HSE06 run on SrCd2O3 (strontium cadmium oxide) [P-3m1, trigonal] finished: theoretical E_gap = 2.3 eV
r²SCAN+rVV10 run on Bi4O7 [P21] finished: density = 9.42 g/cc, signed distance to the hull of all other phases (positive above) = 22 meV per atom, cohesive energy of the solid = 3.98 eV/atom
r²SCAN, of the electrons alone, at long wavelengths run on GaSiO6P [P1, triclinic] finished: index of refraction (n) = 1.592, birefringence magnitude = 0.018
r²SCAN run on LiPt [P-6m2] finished: formation energy per atom = -0.6 eV/atom
r²SCAN run on monoclinic titanium monoxide finished: formation energy per atom = -2.8 eV/atom [experimental value: formation enthalpy -542.6 kJ/mol (298 K, Kubaschewski thermochemical tables)]
r²SCAN run on BaPo2 [P4_2/mnm, tetragonal] finished: theoretical lowest direct bandgap = 0.22 eV
r²SCAN+rVV10 run on Mg-Pd-In compound Mg2PdIn2 [I4/mmm, tetragonal] finished: formation energy per atom = -0.4 eV/atom
r²SCAN run on Re2BeAlSi2 (rhenium beryllium aluminum silicide) [P4mm, tetragonal] finished: mean atomic volume = 13 Å³/atom
r²SCAN run on Be2TiO4 (beryllium titanium oxide) [P2_12_12, orthorhombic], temperature: 300 finished: r2SCAN-BTE phonon thermal conductivity at 300 K, maximised over all directions = 13.69 W m-1 K-1, lowest directional κ_L at 300 K (r2SCAN, phonon BTE) = 10.25 W m-1 K-1, highest-to-lowest directional ratio of lattice thermal conductivity κ_l at 300 K obtained by solving the BTE with r2SCAN force constants = 1.34, r2SCAN-BTE orientationally averaged lattice thermal conductivity at 300 K in the isotopically pure limit = 12.62 W m-1 K-1, average relative linewidth ⟨Γ/ω⟩ at 300 K from the r2SCAN phonon Boltzmann equation = 1.4 %, proportion of κ_L due to wave-like phonon tunnelling at 300 K (Boltzmann equation, r2SCAN) = 4 %
r²SCAN run on Li-Bi compound Li5Bi6 [Immm, orthorhombic] finished: mean atomic volume = 25 Å³/atom
r²SCAN run on ZrGeTe3Se [P2_1/m, monoclinic] finished: minimum directional electron effective mass = 0.50 m0, electron effective mass in the heaviest direction = 0.98 m0, electron DOS mass = 0.92 m0, CB to CB+1 separation ΔE at the CBM k-point = 0.67 eV, minimum CB to CB+1 separation ΔE_min around the CBM = 0.49 eV, magnitude of the exchange splitting of the conduction band edge = 0.00 eV
r²SCAN run on Cd-Zn compound CdZn [Pnma, orthorhombic] finished: magnetic moment = 0.0 μB/atom
rev-vdW-DF2 run on PbBiO (lead bismuth oxide) [P2_1/m, monoclinic] finished: density = 8.47 g/cc, signed distance to the hull of all other phases (positive above) = 52 meV per atom
r²SCAN+rVV10, from the optical spectrum run on YZnSi [P-6m2] finished: plasma frequency of the conduction electrons = 4.51 eV
r²SCAN+rVV10 run on Rb2SeBr4 [P4/mmm, tetragonal] finished: theoretical Kane parameter E_p for the transition across the lowest direct bandgap = 0.00 eV
r²SCAN+rVV10 with independent particles and HSE06's gap, where absorption reaches 1 per μm run on niobium oxydichloride [C2, monoclinic], gap: HSE06, wavelength: 420, thickness: 500 (remark: by direct transitions alone, 0.20 eV above the indirect gap) finished: photon energy at which the absorption coefficient reaches 1 μm⁻¹ = 2.05 eV